According to PBEsol+D3, ordered AlAs0.75Sb0.25 (Pmm2) (with the lattice vectors of Ga4As3Sb) has a computed smallest direct gap of 0.747 eV. According to PBEsol, KAlF4 (Cmmm) (remark: doubtful) has a m_h* (harmonic average over directions) of 2.605 m₀. According to GW (G0W0@PBEsol), LiH (Fm-3m) (+2% uniaxial strain along [111]) has a computed smallest direct gap of 4.738 eV. According to r2SCAN, CuAlTi2O6 (R3) (+2.4% biaxial strain in the (0001) plane) has a strain-induced change in total energy of 15.84 meV/atom and an average of the two in-plane principal stresses (tension taken as positive) of 10.59 GPa. At the HSE06@PBE level, Sn3Ge3N8 (R3) shows a computed band gap of 1.8 eV. At the LDA level, grattarolaite (Fe3PO7) (+2.4% biaxial strain parallel to (0001), zero out-of-plane strain) (remark: not the ground state) shows a net magnetization of 1.4 μ_B/atom. According to LDA, HfGeSi4N8 (R3m) (-3% biaxial strain in the (10-10) plane, other dimensions held) has a m_e* of 0.40 m₀. According to HSE06@PBE, beta-indium monoselenide (+1.6% biaxial strain parallel to (0001), zero out-of-plane strain) has a computed smallest direct gap of 0.725 eV. Measurements on unstrained InSe (P63/mmc) find a band gap of 1.34 eV (single crystal, 17 K, optical absorption edge).